Simulation summary

Task: estimate the r2SCAN+rVV10 result for ZrTiGe2Si2 (space group F222) (remark: doubtful: it includes the strain energy of another functional's geometry).
Answer: formation energy from the elements -0.47 eV atom⁻¹

Task: estimate the LDA result for the (001) beta-GaAlO₃ surface (11.1 Å film) (remark: doubtful: it includes the strain energy of another functional's geometry).
Answer: surface energy γ 1.77 J m⁻²

Task: estimate the PBE result for a (001)-oriented film of indium metal (In) (about 7 Å thick).
Answer: work function Φ 4.08 eV

Task: estimate the PBEsol result for trigonal BaSr₂Ti₂SnO₉ (space group P3m1, trigonal).
Answer: hole conductivity effective mass (directional harmonic mean) 1.083 m_e

Task: estimate the PBE0@PBE result for the (0001) surface of α-quartz GeO2 (space group P3221) (5.7 Å film).
Answer: E_vac − E_VBM 9.93 eV

Task: estimate the r2SCAN+D4 result for rhombohedral InAlS₃ (space group R32, rhombohedral) (remark: doubtful: it includes the strain energy of another functional's geometry).
Answer: formation energy from the elements -1.02 eV atom⁻¹

Task: estimate the r2SCAN+D3(BJ) result for P substituting for Si (site 3 of 5) in Si5C4Ge (space group Cm) (1 in 15) (remark: doubtful: it includes the strain energy of another functional's geometry).
Answer: substitution energy E_sub 1.62 eV

Task: estimate the r²SCAN result for Nb substituting for W in hexagonal WSi2 (space group P6222) (1 in 9).
Answer: a 4.613 Å, c-axis lattice parameter 6.573 Å, average bond length at the dopant site (10 nearest neighbors) 2.634 Å and atomic volume change ΔΩ/Ω_0 0.857 %

Task: estimate the r²SCAN result for fluorite-type nickel disilicide.
Answer: average volume per atom 13.0 Å³/atom
Experimentally, NiSi2 (Fm-3m) has a volume of 13.17 Å³/atom (diffraction).

Task: estimate the PBEsol result for monoclinic ZrSi₂N₄ (space group Pm, monoclinic).
Answer: average volume per atom 12.1 Å³/atom

Task: estimate the PBE+D4 result for the (0001) surface of 4H-Ag (space group P63/mmc) (7.0 Å film).
Answer: calculated bandgap energy 0.00 eV
When bulk Ag (phase not stated) is measured, the band gap is 0 eV (a metal, no gap).

Task: estimate the PBE+D3(BJ) result for a two-dimensional crystal of rhombohedral PbTiBr₆ (space group R3, rhombohedral) (4 layers) (remark: doubtful).
Answer: E_vac − E_VBM 6.85 eV

Task: estimate the HSEsol result for trigonal WMoSe₃Te (space group P3m1, trigonal).
Answer: calculated widest gap in the density of states around E_F 1.085 eV and calculated HOMO-LUMO gap 1.085 eV

Task: estimate the MACE-MPA-0 (machine-learned potential) result for the (112̄0) wurtzite indium monoantimonide surface (11.4 Å film).
Answer: surface energy γ 0.37 J m⁻²

Q: What does PBEsol give for L10 FePt (space group P4/mmm)?
A: The near-Fermi-level density of states (DOS, window half-width ≈ 0.2 eV) is 0.639 states/eV per atom, the average Fermi velocity is 5.072 10⁵ m/s, the electron spin polarization in an energy window around E_F is -35.73 % and the maximum spin magnetic moment on a single atom is 2.834 μ_B.
Experiment gives it an ordered moment of 2.8 μB (for Fe, by neutron diffraction, on a bulk sample).

Task: estimate the PBEsol result for a (100)-oriented surface of orthorhombic chromium(III) tantalate (CrTaO₄) (space group Pmn2₁, orthorhombic) (7.6 Å film).
Answer: E_vac − E_VBM 5.28 eV